- SrMgSi (Pnma): DFT (LDA) cell volume per atom 24 A^3/atom
- rhombohedral KNbO3 (R3m): hybrid DFT (HSE06) cell volume per atom 13 A^3/atom [experimental value: KNbO3 (P4mm): volume 12.98 Å³/atom (diffraction)]
- ordered MgSb1.25As0.75 (P1): MS2 cell volume per atom 32 A^3/atom
- Pt5ZnSe (P4/mmm): SevenNet-l3i5 (machine-learned potential) cell volume per atom 16 A^3/atom
- BaFBr (Pnma): MS0 cell volume per atom 32 A^3/atom [experimental value: BaFBr (P4/nmm): volume 25.20 Å³/atom (diffraction)]
- KMg4Bi3 (R-3m): DFT (LDA) cell volume per atom 31 A^3/atom
- Ga3Al2As5 (Imm2): GFN1-xTB (tight binding) cell volume per atom 23 A^3/atom
- SiSeH2 (Cm): optB88-vdW cell volume per atom 20 A^3/atom
- MgSiP2 (Pna2_1): DFT (r2SCAN) cell volume per atom 21 A^3/atom [experimental value: MgSiP2 (I-42d): volume 20.65 Å³/atom (diffraction)]
- Ca3Al4Zn2 (P-62m): MACE-MPA-0 (machine-learned potential) cell volume per atom 22 A^3/atom
- Sr2RhAuN (P4/mmm): DFT (r2SCAN) cell volume per atom 22 A^3/atom
- Cs4SiGeS6 (Cm): hybrid DFT (HSE06) cell volume per atom 35 A^3/atom
- zinc blende Si0.5Ge0.5, at 3 GPa: PET-OMAD-S (machine-learned potential) cell volume per atom 20 A^3/atom
- BaHN (I4mm): PBEsol+D3 cell volume per atom 17 A^3/atom
- LuMg5Pd3Zn3 (Imm2): DFT (PBEsol) cell volume per atom 17 A^3/atom
- CsNaMg2As2 (P4mm): DFT (r2SCAN) cell volume per atom 29 A^3/atom
- Ga4SeSTe4 (P1): vdW-DF-cx cell volume per atom 29 A^3/atom
- SnSi3 (Pmmn), -1.5% biaxial strain in the (010) plane: hybrid DFT (HSE06) cell volume per atom 23 A^3/atom
- In4RhCu (I422): HSEsol cell volume per atom 19 A^3/atom
- Al2BAs3 (P3m1), +1% uniaxial strain along [0001]: DFT (LDA) cell volume per atom 19 A^3/atom
- NbPO5 (P4/nmm), +1.6% biaxial strain in the (100) plane: r2SCAN+D3(BJ)-ATM cell volume per atom 12 A^3/atom [experimental value: unstrained NbPO5 (P4/n): volume 11.97 Å³/atom (diffraction)]
- PtNiRu2 (P4/mmm): vdW-DF3-opt1 cell volume per atom 13 A^3/atom
- Mn3Co (P63/mmc): vdW-DF2 cell volume per atom 11 A^3/atom
- SrMn2Sb2 (P-3m1): DFT (LDA) (remark: not the ground state; doubtful) cell volume per atom 23 A^3/atom
- ScAlN2 (R3m), at 4 GPa: DFT (PBEsol) cell volume per atom 12 A^3/atom
- GaAl3P3Sb (Pmm2): DFT (PBEsol) cell volume per atom 22 A^3/atom
- Ta4NiIr7 (C2/m), -1% biaxial strain in the (001) plane: PET-OMat-S (machine-learned potential) cell volume per atom 15 A^3/atom
- CsSrBiBr6 (P312): DFT (r2SCAN) cell volume per atom 45 A^3/atom
- SrAuGa3 (I4mm): DFT (r2SCAN) cell volume per atom 21 A^3/atom
- Cu2Bi2O2SSe (P4mm), +1.2% uniaxial strain along [001]: rVV10 cell volume per atom 18 A^3/atom
- Ga3As2Sb (P3m1): DFT (r2SCAN) cell volume per atom 25 A^3/atom
- Fe5SiAs (P4/mmm), -1% biaxial strain in the (001) plane: DFT (PBEsol) cell volume per atom 12 A^3/atom